First-principles data

Task: estimate the HSE06@PBE result for a free-standing 2D crystal of 1T-HfS₂ (5 layers).
Answer: computed minimum vertical band gap 2.848 eV

Task: estimate the HSEsol result for a (010) film of SnSiO4 (about 10 Å thick ({110} on the underlying tetragonal axes)).
Answer: computed minimum vertical band gap 2.788 eV

Q: What does PBE0@PBE give for MoSe₄W (Pmma)?
A: The computed minimum vertical band gap is 2.221 eV.
As measured, MoSe4W (alloy, P63/mmc) has a smallest direct gap of 1.6 eV (80 K, reflectance).

Task: estimate the HSE06 hybrid DFT result for the (010) surface of TiO2 (Pnma) (7.5 Å film).
Answer: computed minimum vertical band gap 4.930 eV
Experimentally, bulk TiO2 (anatase, I41/amd) has a smallest direct gap of 3.5 eV.

Task: estimate the DFT-LDA result for GeN₄Si₂ (P2₁/m).
Answer: computed minimum vertical band gap 3.789 eV

Task: estimate the DFT-LDA result for a free-standing 2D crystal of α-OSn (4 layers).
Answer: computed minimum vertical band gap 1.689 eV
Experimentally, bulk OSn (P4/nmm) has a smallest direct gap of 2.27 eV.

Task: estimate the MS2 result for BrPZn₂ (P3m1).
Answer: computed minimum vertical band gap 0.203 eV

Task: estimate the r2SCAN meta-GGA result for rhombohedral In₂O₃(0001) surface (7.4 Å film).
Answer: computed minimum vertical band gap 2.085 eV
In the lab, bulk In2O3 (cubic bixbyite, Ia-3) shows an optical gap of 3.75 eV.

Q: What does r2SCAN+D3(BJ) give for a free-standing 2D crystal of Mo₂SSe₃ (P2/m) (2 layers)?
A: The computed minimum vertical band gap is 1.564 eV.

Task: estimate the r2SCAN+D3(BJ) result for zinc-blende BP(110) surface (12.8 Å film).
Answer: computed minimum vertical band gap 1.775 eV
In experiments on BP (F-43m), the smallest direct gap is 4.25 eV (film, photo- and electroreflectance).

Task: estimate the PBE+D4 result for CaCdF₄ (R-3m).
Answer: computed minimum vertical band gap 4.575 eV

Q: What does HSE06@PBE give for a free-standing 2D crystal of SSb₄Se₅ (Pmn2₁) (1 layer)?
A: The computed minimum vertical band gap is 1.457 eV.